Computed values

TiZn2Al5 in C2/m, +2% biaxial strain in the (010) plane
functional: DFT-HSE06
theoretical band gap: 0.00 eV

Hf2NbMo3 in R-3m, +2% biaxial strain in the (0001) plane, other dimensions held
functional: DFT-HSE06
theoretical band gap: 0.00 eV

Ba$_2$GeSe$_4$ in P2$_1$/m, (100) biaxial strain, ε = +3%
functional: DD-r²SCANH
theoretical band gap: 2.94 eV

C$_{18}$H$_8$Se$_4$ in P2$_1$/c
functional: DSH
theoretical band gap: 3.39 eV

ordered TiTa$_{0.5}$Nb$_{0.5}$Co$_6$ in P4/mmm, +0.8% [100] uniaxial strain
functional: DFT-PBEsol
theoretical band gap: 0.00 eV

chalcopyrite AgAlS$_2$, P = 3 GPa
functional: HSE12
theoretical band gap: 3.70 eV
experimental value: AgAlS2 (I-42d) at ambient pressure: band gap = 3.13 eV (single crystal, room-temperature gap)

Ti$_2$Ru$_2$CoCuAl$_2$ in P-4m2, ordered, space group P-4m2, 67% unlike pairs
functional: DFT-HSE06
theoretical band gap: 0.00 eV

Sc$_3$AlO$_6$ in R3, P = 9 GPa
functional: B3LYP
theoretical band gap: 6.52 eV

PbHg3SeTe3 in Pmm2, on the lattice of PbCd3SeTe3
functional: DFT-HSE06
theoretical band gap: 1.03 eV

TiMnCo2 in P4/mmm
functional: LDA (VWN)
theoretical band gap: 0.00 eV

GaSiGe2C3N in Pm
functional: DFT-HSE06
theoretical band gap: 3.12 eV

Ba2SnTiO6 in P4/mmm, started as Pmm2
functional: HSEsol
theoretical band gap: 3.92 eV

RuAl2 in Fddd, -2% biaxial strain in the (001) plane
functional: PBEsol+DMFT
theoretical band gap: 0.00 eV
experimental value: unstrained RuAl2 (Fddd): band gap = 0.3 eV (polycrystal, 95% dense, Arrhenius fit of resistivity above 500 K)

Cd7Cu in Fmmm
functional: DFT-r2SCAN
remark: doubtful: it relaxed to a cell whose proportions differ from the given one's by over 8%
theoretical band gap: 0.00 eV

NaBaCdAs in P4/nmm, keeping the NaBaCdSb lattice
functional: DFT-PBEsol
theoretical band gap: 0.00 eV

OsAl$_2$B$_2$ in P4/mbm
functional: DFT-PBEsol
theoretical band gap: 0.00 eV